Computed values

Within DFT-LDA, Ni₃TeP₃Cl₃ [R3] (+0.8% [0001] uniaxial strain) is found to have a density of states within about 0.2 eV of the Fermi level of 0.612 states/eV per atom, an energy relative to the unstrained cell of 0.126 meV/atom and a uniaxial stress, positive in tension of 0.234 GPa.
WZrS₂ [Pmm2] was studied in DFT (PBE), where its density of states within about 0.2 eV of the Fermi level equals 0.545 states/eV per atom and its mean Fermi velocity equals 4.630 10⁵ m/s.
LaLuNi2O6 [Imm2] (no spin) was studied in DFT (PBE), where its density of states within about 0.2 eV of the Fermi level equals 0.412 states/eV per atom and its energy relative to the ferromagnetic start equals 55.56 meV per Ni atom.
Within DFT-LDA, Ga₄NAs₃ [Cmmm] (P = 8 GPa) is found to have a density of states within about 0.2 eV of the Fermi level of 0.335 states/eV per atom.
Experimentally, AlFe3 (Fm-3m) has a Young's modulus of 140 GPa and a C11 of 171 GPa (298 K). Within DFT (PBE), D03-ordered AlFe₃ is found to have a density of states within about 0.2 eV of the Fermi level of 0.892 states/eV per atom, a mean Fermi velocity of 2.514 10⁵ m/s, a spin polarisation near the Fermi level of -49.57 %, a shear modulus (Hill average) of 63.46 GPa, a Young's modulus (Hill average) of 169.5 GPa and an elastic constant C11 of 194.7 GPa.
Pt2Al3 [P-3m1] (at 12 GPa) was studied in DFT-LDA, where its density of states within about 0.2 eV of the Fermi level equals 0.168 states/eV per atom.
Within rSCAN, W5Mo3 [P2] is found to have a density of states within about 0.2 eV of the Fermi level of 0.457 states/eV per atom.
Ag₈YK [C2/m] (-4.5% biaxial strain parallel to (001), zero out-of-plane strain) was studied in DFT (PBEsol), where its density of states within about 0.2 eV of the Fermi level equals 0.354 states/eV per atom.
Within r2SCAN+rVV10, RuSi2 [Fm-3m] is found to have a density of states within about 0.2 eV of the Fermi level of 0.688 states/eV per atom and a mean Fermi velocity of 6.140 10⁵ m/s.
Al₆TaTi [Cmmm] (+3% biaxial strain parallel to (001), zero out-of-plane strain) was studied in r2SCAN meta-GGA, where its density of states within about 0.2 eV of the Fermi level equals 0.276 states/eV per atom.
B2NAs [P-6m2] (on the lattice of B2NP) was studied in rev-vdW-DF2, where its density of states within about 0.2 eV of the Fermi level equals 0.003 states/eV per atom.
Ga₂La [P6/mmm] (-0.5% (0001) biaxial strain) was studied in r2SCAN meta-GGA, where its density of states within about 0.2 eV of the Fermi level equals 0.461 states/eV per atom, its mean Fermi velocity equals 5.231 10⁵ m/s, its energy relative to the unstrained cell equals 0.695 meV/atom and its mean in-plane stress, positive in tension equals -0.949 GPa.
Within r2SCAN meta-GGA, PdTiZr₂Si₄ [Pm] (-1.2% (010) biaxial strain) is found to have a density of states within about 0.2 eV of the Fermi level of 0.452 states/eV per atom, an energy relative to the unstrained cell of 2.608 meV/atom and a mean in-plane stress, positive in tension of -2.193 GPa.
Within r2SCAN+D3(BJ)-ATM, B2 MgLa [Pm-3m] (-3% biaxial strain in the (001) plane) is found to have a density of states within about 0.2 eV of the Fermi level of 0.981 states/eV per atom, a mean Fermi velocity of 3.821 10⁵ m/s, an energy relative to the unstrained cell of 7.766 meV/atom and a mean in-plane stress, positive in tension of -1.312 GPa.
Within optB88-vdW, PtAu₂ [P6₃/mmc] is found to have a density of states within about 0.2 eV of the Fermi level of 0.498 states/eV per atom.
In experiments on Fe (Im-3m), the ordered moment is 2.2 μB (for Fe, by neutron scattering) and the plasma energy is 3.94 eV (from infrared Drude fit, optical). bcc Fe was studied in DFT (PBE), where its density of states within about 0.2 eV of the Fermi level equals 0.956 states/eV per atom, its mean Fermi velocity equals 3.899 10⁵ m/s, its spin polarisation near the Fermi level equals 44.99 %, its largest spin moment on one atom equals 2.278 μB, its Drude plasma energy (mean over directions) equals 6.582 eV and its resistivity times mean free path, ρλ (mean over directions) equals 5.585 10⁻¹⁶ Ω m².
Within AM05, TaSi₃C₄ [Cm] (+1.5% (100) biaxial strain) is found to have a density of states within about 0.2 eV of the Fermi level of 0.196 states/eV per atom.
Cu2FeH6 [Fm-3m] was studied in DFT (PBE), where its density of states within about 0.2 eV of the Fermi level equals 0.492 states/eV per atom, its spin polarisation near the Fermi level equals -66.40 %, its elastic constant C11 equals 115.4 GPa, its elastic constant C12 equals 87.40 GPa, its elastic constant C44 equals -0.78 GPa and its largest spin moment on one atom equals 1.098 μB.
ScVH2 [Pmmm] was studied in r2SCAN meta-GGA, where its density of states within about 0.2 eV of the Fermi level equals 0.474 states/eV per atom and its mean Fermi velocity equals 2.866 10⁵ m/s.
SnSrSi₂ [P4/mmm] (P = 0.5 GPa) was studied in DFT-LDA (remark: doubtful), where its density of states within about 0.2 eV of the Fermi level equals 0.527 states/eV per atom and its mean Fermi velocity equals 5.383 10⁵ m/s.
Within DFT (PBEsol), Ta3Re7 [P3m1] (at 4 GPa) is found to have a density of states within about 0.2 eV of the Fermi level of 0.914 states/eV per atom.
Cu₂CdMgO₄ [P4mm] (P = 5 GPa) was studied in rev-vdW-DF2, where its density of states within about 0.2 eV of the Fermi level equals 0.289 states/eV per atom.
Hf₂N [P4₂/mnm] (+3.6% (001) biaxial strain) was studied in DFT (PBEsol), where its density of states within about 0.2 eV of the Fermi level equals 0.437 states/eV per atom, its energy relative to the unstrained cell equals 49.34 meV/atom and its mean in-plane stress, positive in tension equals 13.59 GPa.
Within DFT (PBEsol), FeRuV₂ [P4/mmm] is found to have a density of states within about 0.2 eV of the Fermi level of 1.233 states/eV per atom, a spin polarisation near the Fermi level of 44.59 % and a largest spin moment on one atom of 1.274 μB.
Within DFT (PBE), RuPtNi2Si4 [Pm] (+3% uniaxial strain along [100], other dimensions held) is found to have a density of states within about 0.2 eV of the Fermi level of 0.332 states/eV per atom, an energy relative to the unstrained cell of 10.39 meV/atom and a uniaxial stress, positive in tension of 8.313 GPa.
Within WC, Ni₄GdMg [F4̄3m] (remark: doubtful: the average over energy may be far from the value at the Fermi level itself, and can even change the other way) is found to have a density of states within about 0.2 eV of the Fermi level of 0.895 states/eV per atom.
Experiment gives AlMn3C (Pm-3m) an ordered moment of 1.25 μB (perovskite type, for Mn). Within WC, AlMn₃C [Pm3̄m] is found to have a density of states within about 0.2 eV of the Fermi level of 1.061 states/eV per atom, a spin polarisation near the Fermi level of -46.56 % and a largest spin moment on one atom of 1.985 μB.
Within DFT (PBEsol), ordered Hf₀.₅Zr₀.₅C [P4/nmm] is found to have a density of states within about 0.2 eV of the Fermi level of 0.144 states/eV per atom.
CuNi [C2/m] (applied [001]–[010] shear of +1.2%) was studied in DFT (PBE), where its density of states within about 0.2 eV of the Fermi level equals 1.079 states/eV per atom, its mean Fermi velocity equals 2.368 10⁵ m/s, its spin polarisation near the Fermi level equals -39.85 %, its largest spin moment on one atom equals 0.195 μB, its energy relative to the unstrained cell equals 0.392 meV/atom and its shear stress equals 0.920 GPa.
Within DFT (PBEsol), Mn2AuAl [Pmmm] (-1.5% biaxial strain in the (001) plane) is found to have a density of states within about 0.2 eV of the Fermi level of 0.807 states/eV per atom, a mean Fermi velocity of 3.039 10⁵ m/s, a spin polarisation near the Fermi level of -43.74 %, a largest spin moment on one atom of 2.843 μB, an energy relative to the unstrained cell of 4.372 meV/atom and a mean in-plane stress, positive in tension of -3.215 GPa.
Within DFT (PBE), Al₄AgNiMn₂ [Pmmm] is found to have a density of states within about 0.2 eV of the Fermi level of 0.391 states/eV per atom, a spin polarisation near the Fermi level of -17.95 % and a largest spin moment on one atom of 2.231 μB.
BiHf₆Sb [P6̄m2] was studied in DFT (PBE) (remark: doubtful: the average over energy may be far from the value at the Fermi level itself, and can even change the other way), where its density of states within about 0.2 eV of the Fermi level equals 1.212 states/eV per atom.